First-principles data

DFT (PBE) gives a sheet of HfZrS4 (+2.4% uniaxial strain along a shortest lattice vector) an electron band mass of 0.41 m0.
DFT (PBEsol) gives InGa3AlP5 (space group R3m) an electron band mass of 0.16 m0.
As measured, unstrained ZnSe (F-43m) has an electron mass of 0.13 m_e. DFT-LDA gives hexagonal ZnSe (+1.5% biaxial strain in (0001), no Poisson relaxation) an electron band mass of 0.08 m0.
r2SCAN+D3(BJ) predicts that magnesium zinc sulfide (Mg$_{6}$ZnS$_{7}$) (space group #166) (under uniaxial strain of +2% in the [0001] direction) has an electron band mass of 0.44 m0.